With PBE+D3(BJ), we obtain for Pb4C3Ge in #38 a cell volume per atom of 22.6 Å³ per atom. Calculations on rock-salt GaN in #225 with DFT-PBE yield a cell volume per atom of 9.8 Å³ per atom. As measured, GaN (P63mc) has a volume of 11.52 Å³/atom (diffraction). With MACE-MPA-0 (machine-learned potential), we obtain for an ultrathin sheet of ordered In0.75Ga0.25Se0.75S0.25 (in-plane strain: -2.4%, biaxial) an energy difference ΔE with respect to the unstrained lattice of 10.19 meV per atom and a mean in-plane 2D stress (positive = tensile) of -2.080 N/m. With revPBE, we obtain for HfSSe in #160 a calculated VBM–CBM gap of 0.39 eV. Calculations on InGa2Al2Sb5 in R3m with DFT-r2SCAN (remark: doubtful: the gap is so narrow that the bands may be inverted) yield a hole effective mass (harmonic mean over directions) of 0.091 mₑ. Calculations on ordered Ge0.25Si0.75O2 in #65 with PBE0@PBE yield a calculated VBM–CBM gap of 6.70 eV. Calculations on Mo3ZrN4 in #164 (under 12 GPa pressure) with DFT-PBEsol yield a cell volume per atom of 9.9 Å³ per atom. Calculations on Al2RuLa3O9 in #123 with DFT-PBEsol yield a density of states within about 0.4 eV of the Fermi energy of 0.184 states/eV per atom and a DOS spin polarization near EF of -5.41 %.